Calculated properties

## ZnMgO2 [R3m], +1% biaxial strain in the (0001) plane
DFT (LDA) results
calculated band gap: 1.73 eV
experimental value: ZnMgO2 (alloy, P63mc): band gap = 4.5 eV (film)

## Hf2TiS4Se2 [P-3m1]
vdW-DF-cx results
calculated band gap: 0.25 eV